| Crystal | Space group | Case | Theory | Remark | Result | experimental value |
|---|---|---|---|---|---|---|
| VHf2S3Te3 | No. 156 | - | r²SCAN+rVV10 | without LO-TO splitting | highest Γ-point phonon frequency 316 cm-1 | - |
| Cr4N | No. 65 | under an applied pressure of 2.5 GPa | HSE | - | V/N 10.0 Å^3/atom | - |
| scheelite hafnium germanate | - | uniaxial strain ∥ [100]: +2.4%, transverse dimensions constant | r²SCAN | doubtful: two programs disagree under PBEsol | energy relative to the unstrained structure 7.956 meV/atom | - |
| Ir3Fe | No. 123 | - | BLYP | - | magnetic moment 0.00 μB/atom | - |
| BaPt2BAs | I4mm | - | optB86b-vdW | - | V/N 19.9 Å^3/atom | - |
| wurtzite indium phosphide | No. 186 | - | r²SCAN | without LO-TO splitting | highest Γ-point phonon frequency 332 cm-1 | InP (zinc blende, F-43m): highest zone-centre phonon 305 cm⁻¹ (single crystal, 300 K, Raman scattering) |
| InAu2 | No. 139 | - | r²SCAN | - | bulk resistivity at room temperature 9.0 μΩ·cm | - |
| Al2InN3 | No. 119 | uniaxial strain ∥ [110]: +3%, transverse dimensions constant | DD-r²SCANH | - | theoretical energy band gap 3.19 eV | - |
| Cs2KAc3Te6 | C2/m | - | GGA-PBEsol | - | static dielectric constant ε0 12.5 | - |
| Al4PAs2Sb | No. 111 | +2.4% [110] uniaxial strain | PET-OMat-S (machine-learned potential) | - | V/N 24.7 Å^3/atom | - |
| Cd2Pb4Se5Te | No. 164 | (0001) biaxial strain, ε∥ = +1.5%, ε⊥ = 0 | PET-MAD-S 1.6 (machine-learned potential) | - | energy relative to the unstrained structure 4.217 meV/atom; half-trace of the in-plane stress tensor (compression negative) 1.553 GPa | - |
| MoTi2C | No. 12 | - | revTPSS | doubtful: it includes the strain energy of another functional's geometry | enthalpy of formation -0.47 eV/atom | - |
| strontium carbonate | No. 160 | - | BEEF-vdW | - | c13 24.32 GPa; c33 49.16 GPa; c44 19.34 GPa; VRH Poisson's ratio 0.257; longitudinal sound velocity vl (polycrystalline) 4.844 km/s; shear sound speed (polycrystalline) 2.772 km/s | SrCO3 (Pnma): longitudinal speed of sound 5.3 km/s (isotropic average from Brillouin elastic constants), transverse speed of sound 2.8 km/s (isotropic average from Brillouin elastic constants) |
| stannite Cu2CdSnS4 | I-42m | at 1.5 GPa | r²SCAN | - | lowest zone-center optical phonon frequency (negative if imaginary) 58.52 cm-1 | - |
| InCu2Rh3 | No. 123 | - | GGA-PBEsol | without LO-TO splitting | highest Γ-point phonon frequency 240 cm-1 | - |
| La3As2Bi | No. 164 | - | vdW-DF3-opt2 | - | theoretical energy band gap 0.00 eV | - |
| Au3Sr2Si | No. 25 | - | rMS-RPBEl | - | V/N 25.5 Å^3/atom | - |
| L21 Co2MnGe | - | under an applied pressure of 10 GPa | MS2 | - | electronic DOS in a window of about ±0.2 eV centered on the Fermi energy 0.324 states/eV per atom; avg. Fermi velocity vF 4.899 10⁵ m/s; spin polarisation of the electronic states near the Fermi level 99.95 %; largest on-site spin moment 3.043 μB | Co2MnGe (Fm-3m) at ambient pressure: ordered moment 3.61 μB (for Mn, spin moment, neutron scattering) |
| 1T-silicon ditelluride | - | +2% [11-20] uniaxial strain | LDA | - | theoretical energy band gap 0.00 eV | - |
| In2Cu2MgS5 | No. 8 | +1.5% (010) biaxial strain | r²SCAN+D4 | - | V/N 21.7 Å^3/atom | - |
| Zn3RuCdCa | No. 160 | - | HSE | - | theoretical energy band gap 0.00 eV | - |
| Ba4Cd2Sb3P | Cm | - | r²SCAN+rVV10 | - | theoretical energy band gap 0.69 eV | - |
| Hf2PSe2 | R-3m | - | optB88-vdW | - | theoretical energy band gap 0.00 eV | - |
| RhV8 | No. 139 | +1.2% [001] uniaxial strain | PET-OMat-S (machine-learned potential) | - | energy relative to the unstrained structure 1.053 meV/atom; σ_uniaxial (tensile > 0) 2.111 GPa | - |